Simulation summary

When orthorhombic Ra2SrBr6 (radium strontium bromide) in No. 71 is calculated with r²SCAN+rVV10 (remark: without LO-TO splitting), the maximum zone-center phonon frequency (no LO-TO splitting) is 123 cm-1.
When Cu4TiS4 in P-43m (temperature: 300) is calculated with Boltzmann equation in r²SCAN, the mean phonon thermal conductivity at room temperature calculated with the r2SCAN functional is 4.2 W/(m K), the smallest principal value of the lattice thermal conductivity tensor at room temperature from the Boltzmann transport equation with r²SCAN is 4.23 W/(m K), the max/min LTC anisotropy at room temperature (DFT-r2SCAN + BTE) is 1.00, the mean relative spectral width of the phonon modes at room temperature from Boltzmann transport theory at the r²SCAN level is 4.6 % and the proportion of κL due to wave-like phonon tunnelling at room temperature (Boltzmann equation, r2SCAN) is 4 %.
When tetragonal intermetallic MgPdAg in No. 99 is calculated with r2SCAN meta-GGA, the E_form is -0.41 eV atom⁻¹.
When CoGe in P-62m is calculated with DFT (PBE), the magnetic moment per atom is 0.00 μ_B/atom.
We ran G0W0 with spin-orbit coupling on rhombohedral potassium hexafluoroaurate (KAuF6) in No. 148 and found that its calculated bandgap energy is 6.29 eV.
When V2GaAl5 in P4/mmm is calculated with r²SCAN, from the Fermi surface, the average plasma frequency is 1.30 eV.
When monoclinic AgGaCl5 (silver gallium chloride) in No. 5 is calculated with r²SCAN+rVV10, for the best-conducting or the mean polarisation, the threshold energy for interband transitions to give ε″ = 1 (most conductive or averaged polarisation) is 0.32 eV and the energy of the lowest-lying plasmon mode for the most conducting or the mean polarization is 2.22 eV.
We ran DFT (PBEsol) on CsCl-type MgRh in Pm-3m and found that its E_form is -0.38 eV atom⁻¹.
We ran anisotropic Eliashberg theory in PBEsol on tetragonal Ag3GeTe4 in No. 121 and found that its Tc (aniso. Eliashberg) is 0.0 K.
We ran r²SCAN+rVV10 on Rb2NaScF6 in Fm-3m and found that its E_form is -3.63 eV atom⁻¹.
When monoclinic Na2TiO3 (sodium titanium oxide) in No. 12 is calculated with evGW0 from r²SCAN, the smallest direct gap from eigenvalue self-consistent GW0 is 6.07 eV.
When LaCoSn2 in Cmcm is calculated with r2SCAN meta-GGA, the magnetic moment per atom is 0.00 μ_B/atom.
We ran r2SCAN meta-GGA on Zn2VN3 in Cmc21 and found that its E_form is -0.59 eV atom⁻¹.
When orthorhombic ILuTe in No. 63 is calculated with r²SCAN+rVV10, the wavenumber of the lowest optical phonon at the Γ point is 40 cm-1 and the highest phonon frequency at Γ with the non-analytical term correction is 178 cm-1.
When Sr2UN3Br in P4/nmm is calculated with HSE06 hybrid DFT, the calculated bandgap energy is 2.30 eV.
In the lab, P4S3 (Pnma) shows a volume of 24.29 Å³/atom (diffraction). When rhombohedral phosphorus sesquisulfide (P4S3) in No. 160 is calculated with r²SCAN+rVV10, the cell volume per atom is 24.1 Å3/atom.